## EuGa₄ (I4/mmm, #139)
PBE results
atomic volume: 20.8 A^3/atom
observed: volume 20.94 Å³/atom (diffraction)

## PbCdOF₂ (P3m1, #156)
r²SCAN results
theoretical density: 7.77 g/cm3
energy above the convex hull of competing phases: 125 meV/atom
crystal binding energy relative to isolated atoms: 3.61 eV atom⁻¹

## LuMg₂AlTe₅ (R-3m, #166)
r2SCAN+rVV10 results
net magnetization: 0.00 μB/atom

## BaLaFe₇ (R-3m, #166), transition: Curie
PBE force theorem results
paramagnetic Curie temperature θ_p (force theorem): 1420 K
magnon bandwidth W (force theorem): 483 meV
D_sw (magnetic force theorem): 233 meV Å²

## Li₆Mg₂Mn₃O₈ (C2, #5)
r²SCAN results
maximum local magnetic moment: 3.84 μB
magnetization: 0.00 T
energy change from FM to the most stable non-FM ordering: -159 meV per magnetic atom

## KCuTe (P-6m2)
r²SCAN results
formation enthalpy: -0.70 eV atom⁻¹

## BaAuP (P6₃/mmc, #194)
PBE results
formation enthalpy: -0.93 eV atom⁻¹

## Cu2OF2 (Fddd)
r²SCAN results
formation enthalpy: -1.34 eV atom⁻¹

## Zr₂HgS (R-3m, #166)
HSE06 results
calculated energy gap: 0.00 eV

## CrCO₃ (P2₁/m, #11)
r2SCAN+U results
formation enthalpy: -1.67 eV atom⁻¹

## LiBe₄Zn (F-43m, #216)
r²SCAN results
atomic volume: 9.6 A^3/atom

## YPdAl (Pnma, #62)
r²SCAN results
shear modulus: 32 GPa
tensile modulus: 87 GPa

## Be₂PdS₃ (P4₂/mmc, #131)
HSE06 results
calculated E_g (direct): 2.55 eV

## Ti₂WC₃ (Immm, #71)
r²SCAN results
net magnetization: 0.00 μB/atom

## Fe₂VAl (Fm-3m, #225)
LDA results
atomic volume: 10.9 A^3/atom

## KAu5S4 (I4/m)
HSE06 results
calculated E_g (direct): 1.80 eV
theoretical density: 6.57 g/cm3
energy above the convex hull of competing phases: 63 meV/atom